DFT results

[mBEEF] rhombohedral NiTi3S6 [R-3]: mean density of states in a window of roughly ±0.2 eV centred on EF = 0.338 states/eV per atom
[GAM] tetragonal InCuMg5 [P4/mmm]: mean density of states in a window of roughly ±0.2 eV centred on EF = 0.359 states/eV per atom
[PBEsol] orthorhombic Tl3Ti2 [Fdd2], under +3.6% shear between [001] and [010]: mean density of states in a window of roughly ±0.2 eV centred on EF = 0.721 states/eV per atom, strain energy = 3.068 meV atom⁻¹, shear stress = 1.307 GPa
[PBEsol] monoclinic YBa2SrTe4 [P2/m]: mean density of states in a window of roughly ±0.2 eV centred on EF = 0.298 states/eV per atom, modulus of rigidity (Hill average) = 22.60 GPa, E_VRH = 57.22 GPa, Poisson's ratio (Voigt–Reuss–Hill average) = 0.266, isotropic aggregate VP = 3.571 km s⁻¹, polycrystalline transverse sound velocity = 2.017 km s⁻¹
[HISS] TaW7 [Immm]: mean density of states in a window of roughly ±0.2 eV centred on EF = 0.235 states/eV per atom
[r2SCAN] monoclinic AlGa3N3As [Pm]: mean density of states in a window of roughly ±0.2 eV centred on EF = 0.039 states/eV per atom
[LDA] Sc3Ni2Zn [P4/mmm]: mean density of states in a window of roughly ±0.2 eV centred on EF = 0.661 states/eV per atom
[PBEsol+D3] orthorhombic Ga3Cd [Cmmm], +2% uniaxial strain parallel to [010]: mean density of states in a window of roughly ±0.2 eV centred on EF = 0.356 states/eV per atom, ⟨vF⟩ = 11.92 10⁵ m/s
[LDA] Co3Ge [Fm-3m]: mean density of states in a window of roughly ±0.2 eV centred on EF = 1.711 states/eV per atom, ⟨vF⟩ = 1.730 10⁵ m/s, spin polarization around the Fermi energy = -73.02 %, largest on-site spin moment = 1.381 μB
[PBEsol] Co3Pt2Cu [C2/m]: mean density of states in a window of roughly ±0.2 eV centred on EF = 0.840 states/eV per atom, spin polarization around the Fermi energy = -59.77 %, largest on-site spin moment = 1.799 μB
[r2SCAN+SOC] Pt3Pd2Cu [P-3m1], at 3 GPa: mean density of states in a window of roughly ±0.2 eV centred on EF = 1.326 states/eV per atom
[r2SCAN] orthorhombic Al7Ti2 [Fmmm]: mean density of states in a window of roughly ±0.2 eV centred on EF = 0.487 states/eV per atom
[LDA] V4GaPb [P4/mmm]: mean density of states in a window of roughly ±0.2 eV centred on EF = 0.635 states/eV per atom
[HSE06] trigonal Al2ZnPt2 [P-3m1], pressure: 8 GPa: mean density of states in a window of roughly ±0.2 eV centred on EF = 0.249 states/eV per atom, modulus of rigidity (Hill average) = 71.86 GPa, E_VRH = 191.8 GPa, single-crystal elastic constant C11 = 280.9 GPa, single-crystal elastic constant C12 = 144.5 GPa, single-crystal elastic constant C13 = 142.3 GPa
[r2SCAN] Cu2HfP2 [P-3m1], -0.5% biaxial strain in the (0001) plane: mean density of states in a window of roughly ±0.2 eV centred on EF = 0.110 states/eV per atom, strain energy = 0.708 meV atom⁻¹, avg. in-plane stress (+ = tension) = -1.440 GPa
[HSE06] gamma′-trinickel aluminide, ε = +1.6% along [111], all other strain components zero: mean density of states in a window of roughly ±0.2 eV centred on EF = 0.217 states/eV per atom, spin polarization around the Fermi energy = 19.74 %, largest on-site spin moment = 0.564 μB; vs observed: unstrained Ni3Al (cubic Cu3Au type (L1_2), Pm-3m): ordered moment 0.075 μB (for Ni, magnetisation)
[rSCAN] CrB-type niobium monoboride [Cmcm], ε_biax = +2.25% in the (001) plane, all other strains zero: mean density of states in a window of roughly ±0.2 eV centred on EF = 0.251 states/eV per atom, ⟨vF⟩ = 5.753 10⁵ m/s, strain energy = 21.94 meV atom⁻¹, avg. in-plane stress (+ = tension) = 13.15 GPa
[LDA] hexagonal Cu5Mg [P-62m]: mean density of states in a window of roughly ±0.2 eV centred on EF = 0.298 states/eV per atom
[SOGGA11] tetragonal ZnPt4Fe [P4/mmm]: mean density of states in a window of roughly ±0.2 eV centred on EF = 0.617 states/eV per atom, spin polarization around the Fermi energy = -20.83 %, largest on-site spin moment = 2.989 μB
[HSE06] Mn3Ge [Pm-3n], on the lattice of Mo3Ge: mean density of states in a window of roughly ±0.2 eV centred on EF = 0.405 states/eV per atom, spin polarization around the Fermi energy = -51.45 %, modulus of rigidity (Hill average) = 63.62 GPa, E_VRH = 159.1 GPa, single-crystal elastic constant C11 = 238.9 GPa, single-crystal elastic constant C12 = 39.66 GPa
[MS2] TiNb2Ir4Al [R-3m]: mean density of states in a window of roughly ±0.2 eV centred on EF = 0.728 states/eV per atom
[HSE06] trigonal CdSb2 [P-3m1]: mean density of states in a window of roughly ±0.2 eV centred on EF = 0.340 states/eV per atom, ⟨vF⟩ = 9.480 10⁵ m/s
[optB88-vdW] W2NbS6 [P-6m2]: mean density of states in a window of roughly ±0.2 eV centred on EF = 0.312 states/eV per atom
[rev-vdW-DF2] cubic IrRuSc2 [Fm-3m]: mean density of states in a window of roughly ±0.2 eV centred on EF = 0.446 states/eV per atom, ⟨vF⟩ = 7.510 10⁵ m/s, modulus of rigidity (Hill average) = 77.48 GPa, E_VRH = 201.1 GPa, single-crystal elastic constant C11 = 285.5 GPa, single-crystal elastic constant C12 = 105.8 GPa